DFT results

Q: What does r2SCAN+D4 give for Sr₂OI₂ (Ibam) (+1% isotropic strain within the (100) plane)?
A: The strain energy is 0.813 meV atom⁻¹ and the mean in-plane normal stress in the tension-positive convention is 0.409 GPa.

Task: estimate the rMS-RPBEl result for PbSiC (Imm2).
Answer: density of states within about 0.2 eV of the Fermi energy 0.310 states/eV per atom

Q: What does r²SCAN give for ZrRuSi₂ (R3̄m)?
A: The crystallographic density Dx is 6.566 g/cm^3, the mean nearest-neighbor separation is 2.506 angstrom, the unit-cell parameter a is 4.000 angstrom, the c-axis lattice parameter is 13.60 angstrom and the mean distance d_avg of the 6 nearest atoms from the Ru site is 2.405 angstrom.

Q: What does PBEsol give for Y2LuAlO6 (R-3)?
A: The mean electronic dielectric constant ε∞ is 4.326, the isotropically averaged refractive index n(λ → ∞) is 2.080 and the refractive index difference ne − no is -0.148.

Task: estimate the r²SCAN result for Ba₃Sc₄O₉ (R3̄) (+1.5% isotropic strain within the (112̄0) plane).
Answer: lowest zone-centre optic mode frequency (negative when imaginary) 49.12 cm^-1, mean electronic dielectric constant ε∞ 4.307 and isotropically averaged refractive index n(λ → ∞) 2.075

Q: What does HSE06 give for LaPt2Si2 (I4/mmm)?
A: The theoretical Eg is 0.00 eV.
When LaPt2Si2 (CaBe2Ge2 type, P4/nmm) is measured, the band gap is 0 eV (a metal, no gap).

Task: estimate the r²SCAN result for MgLa₂SiO₆ (R3̄).
Answer: lowest zone-centre optic mode frequency (negative when imaginary) 45.12 cm^-1

Task: estimate the DD-RSH-CAM result for InGa₂Al₃P₆ (P3m1).
Answer: theoretical smallest direct gap 2.127 eV

Task: estimate the HSE06 result for SrPbF6 (R-3).
Answer: theoretical smallest direct gap 6.115 eV

Task: estimate the HSE06 result for WAl (P4/mmm) (on the lattice of TiAl).
Answer: lowest zone-centre optic mode frequency (negative when imaginary) 188.5 cm^-1

Task: estimate the PBEsol result for CdLuAsS (R3m) (at the lattice parameters of CdInAsS).
Answer: lowest zone-centre optic mode frequency (negative when imaginary) 19.03 cm^-1

Q: What does LDA give for Ti2MoPd (Fm-3m)?
A: The density of states within about 0.2 eV of the Fermi energy is 0.462 states/eV per atom and the Fermi-surface average of vF is 3.940 10⁵ m/s.

Q: What does PBEsol give for ZrAgSi (P6̄m2)?
A: The E_form is -0.44 eV per atom.

Task: estimate the PBEsol result for HfZrCTe (P6̄m2).
Answer: intrinsic resistivity at 300 K 14.4 μΩ·cm

Q: What does MACE-MPA-0 (machine-learned potential) give for NdNi₄Ag (F4̄3m) (remark: without LO-TO splitting)?
A: The ω_max(Γ) is 245 cm^-1.

Task: estimate the WC result for MgCdB₄C₄ (P2/m) (remark: doubtful: it includes the strain energy of another functional's geometry).
Answer: alloy formation enthalpy from the Pnnm parent compounds MgB₂C₂ and CdB₂C₂ -18.01 meV atom⁻¹

Q: What does LDA give for Ti₂Sn (P6₃/mmc) (+3% isotropic strain within the (0001) plane)?
A: The volume per atom is 18.0 A^3/atom.
Measurements on unstrained Ti2Sn (P63/mmc) find a volume of 17.81 Å³/atom (diffraction).

Q: What does r2SCANh give for In₄Al₂PSb₅ (P3m1) (+3% isotropic strain within the (0001) plane)?
A: The theoretical smallest direct gap is 0.203 eV.

Task: estimate the PBEsol result for Mg₂CdZnS₄ (I4̄2m).
Answer: average electron effective mass 0.20 m₀

Task: estimate the PBEsol result for Al₆P₅As (P3m1) (under an applied pressure of 0.5 GPa) (remark: without LO-TO splitting).
Answer: ω_max(Γ) 475 cm^-1

Q: What does HSE06 give for Na₂CsNbO₄ (I4̄2m) (-1% isotropic strain within the (001) plane)?
A: The theoretical smallest direct gap is 5.445 eV, the strain energy is 0.947 meV atom⁻¹ and the mean in-plane normal stress in the tension-positive convention is -0.844 GPa.

Q: What does r²SCAN give for Hf₂ZrTi₃N₆ (C2/m) ([100] axis strained uniaxially by +1.6%)?
A: The distance from hafnium to the furthest atom in its first coordination sphere is 2.233 angstrom and the mean transverse strain ε_trans is -0.393 %.

Task: estimate the r2SCAN+D3(BJ)-ATM result for Ti₂GaN (R3̄m).
Answer: density of states within about 0.2 eV of the Fermi energy 0.401 states/eV per atom and Fermi-surface average of vF 3.502 10⁵ m/s

Task: estimate the r²SCAN result for CdAl₂GeN₄ (I4̄2m).
Answer: lowest zone-centre optic mode frequency (negative when imaginary) 159.5 cm^-1, mean κ_lat (T = 300 K) 56.29 W/m-K, κph(300 K) perpendicular to the c axis 59.86 W/m-K and orientation-averaged phonon thermal conductivity at 300 K for isotopically pure material 61.29 W/m-K

Task: estimate the HSE12s+SOC result for W₂TiSi₂C₅ (R3m) ([0001] axis strained uniaxially by +1%).
Answer: theoretical Eg 0.00 eV

Q: What does HSE06 give for SrAg2Te2 (P-3m1)?
A: The theoretical Eg is 1.73 eV.

Task: estimate the vdW-DF3-opt2 result for Y₂In₂Se₅S (Cm) ([001] axis strained uniaxially by -4.5%).
Answer: volume per atom 27.6 A^3/atom

Q: What does rigid-ion Morse (force field) give for Mg₅ZnO₆ (R32) (-1% isotropic strain within the (0001) plane)?
A: The volume per atom is 11.1 A^3/atom.

Q: What does mBJ give for CaPb₂I₆ (C2/m)?
A: The theoretical Eg is 3.29 eV.

Task: estimate the r2SCAN+rVV10 result for Ge₃TeSe₈ (R3̄m) (at the lattice parameters of Sn₃TeSe₈).
Answer: density of states within about 0.4 eV of the Fermi energy 0.253 states/eV per atom

Task: estimate the PBEsol result for NaAlSe₂ (C2) ([010] axis strained uniaxially by -2.4%).
Answer: lowest zone-centre optic mode frequency (negative when imaginary) 51.96 cm^-1, mean electronic dielectric constant ε∞ 3.062 and isotropically averaged refractive index n(λ → ∞) 1.750

Task: estimate the PBEsol result for BaZnGa (P-6m2).
Answer: E_form -0.30 eV per atom